First-principles data

formula & space group & theory & remark & result & expt. \\
\hline
lithium gadolinium fluoride Li₃GdF₆ & #129 & r2SCAN+rVV10 & - & density 4.73 g/cm3; energy relative to competing phases 74 meV atom⁻¹; cohesive energy 5.08 eV atom⁻¹ & - \\
Na₅Mn₆Sb₄As₂ & #35 & DFT-r2SCAN & - & largest site-resolved magnetic moment 4.00 μ_B; magnetization 0.00 T; abs((N_↑ − N_↓)/(N_↑ + N_↓)) at EF 0.0 %; energy gain of the FM state over the most stable alternative spin configuration -276 meV per magnetic atom & - \\
V2Ga & I4/mcm & DFT-PBE & - & volume 14 Å³/atom & - \\
intermetallic La₂RhIr & #38 & DFT-r2SCAN & - & magnetic moment per atom 0.0 μ_B/atom & - \\
radium gadolinium bismuth oxide Ra₂GdBiO₆ & #186 & DFT-r2SCAN & the magnetic order is undecided & magnetic moment per atom 0.7 μ_B/atom & - \\
aluminum antimonate (AlSbO₄) & #65 & AFQMC on cohesion (against r2SCAN) & - & AFQMC correction to the cohesive energy 0.00 eV atom⁻¹ & - \\
Na₅Co₂S₄Br & #107 & DFT-r2SCAN & - & largest site-resolved magnetic moment 2.27 μ_B; magnetization 0.00 T; energy gain of the FM state over the most stable alternative spin configuration -135 meV per magnetic atom & - \\
nickel manganese sulfide NiMnS₂ & #8 & DFT-HSE06 & - & formation energy -0.9 eV atom⁻¹ & - \\
CsRbKSb & F-43m & r2SCAN+rVV10 & - & shear modulus 10 GPa; Young's modulus (Y) 24 GPa & - \\
lithium neodymium oxide LiNdO₂ & #14 & DFT-HSE06 & 4f levels left out & calculated min. direct gap 5.42 eV & - \\
ytterbium zinc antimonide YbZn₂Sb₂ & #164 & r2SCAN+rVV10 & - & formation energy -0.5 eV atom⁻¹ & - \\
LiCu(CN)₂ & #156 & DFT-r2SCAN & - & volume 12 Å³/atom & - \\
CuGeF₇ & #74 & DFT-r2SCAN & - & formation energy -2.1 eV atom⁻¹ & - \\
silver tungsten fluoride AgWF₈ & #11 & r2SCAN+U & - & formation energy -2.3 eV atom⁻¹ & - \\
intermetallic FeCoSn & #194 & DFT-PBE & - & volume 14 Å³/atom & - \\
vanadium nickel phosphide V₂NiP & #82 & DFT-PBE & - & calculated VBM–CBM gap 0.0 eV & - \\
intermetallic Li₃In₂ & #166 & DFT-PBE & - & density 4.32 g/cm3; energy relative to competing phases -9 meV atom⁻¹; cohesive energy 2.20 eV atom⁻¹; DOS at the Fermi level 0.22 per eV per atom & - \\
tetragonal KN3 & I4/mcm & DFT-HSE06 & - & calculated VBM–CBM gap 5.5 eV & - \\
palladium tin antimonide Pd₃Sn₇Sb₂ & #156 & DFT-PBE & - & formation energy -0.3 eV atom⁻¹ & - \\
intermetallic IrAu₃Zn₅ & #107 & DFT-r2SCAN & - & incompressibility 141 GPa & - \\
calcium chromium ruthenium oxide Ca₂CrRuO₆ & #14 & DFT-r2SCAN & - & formation energy -2.4 eV atom⁻¹ & - \\
nickel hafnium nitride NiHf₂N₂ & #139 & DFT-PBE & - & density 12.39 g/cm3; energy relative to competing phases -46 meV atom⁻¹; cohesive energy 7.00 eV atom⁻¹; DOS at the Fermi level 0.35 per eV per atom & - \\
intermetallic NaCa₂Cd & #225 & DFT-r2SCAN & - & magnetic moment per atom 0.2 μ_B/atom & - \\
sodium technetium fluoride Na₂TcF₆ & #136 & DFT-r2SCAN & - & incompressibility 41 GPa & - \\
cesium potassium rhodium fluoride Cs₂KRhF₆ & #225 & PBEsol, fully quasi-harmonic & - & mean linear thermal expansion coefficient at 300 K (full QHA, PBEsol) 38.7 10⁻⁶/K & - \\
Cs₃U₃Se₂S₄ & #12 & DFT-PBE & - & density 6.27 g/cm3; energy relative to competing phases 3 meV atom⁻¹; cohesive energy 4.51 eV atom⁻¹; DOS at the Fermi level 1.06 per eV per atom & - \\
strontium manganese hydride SrMn₂H₆ & #74 & DFT-r2SCAN & - & magnetic moment per atom 0.0 μ_B/atom & - \\
LiCaC2N & P1 & DFT-r2SCAN & - & formation energy -0.5 eV atom⁻¹ & - \\
AuCdAl & P4/nmm & DFT-r2SCAN & - & magnetic moment per atom 0.0 μ_B/atom & - \\
potassium nickel chromium fluoride K₂Ni₂CrF₉ & #99 & DFT-PBE & - & volume 14 Å³/atom & - \\
cubic zinc hexafluorozirconate & - & DFT-r2SCAN & - & density 3.44 g/cm3; energy relative to competing phases 19 meV atom⁻¹; cohesive energy 5.04 eV atom⁻¹ & - \\
sodium fluorotitanate (Na₂TiF₆) & #70 & DFT-r2SCAN & - & volume 13 Å³/atom & Na2TiF6 (P-3m1): volume = 13.93 Å³/atom (diffraction) \\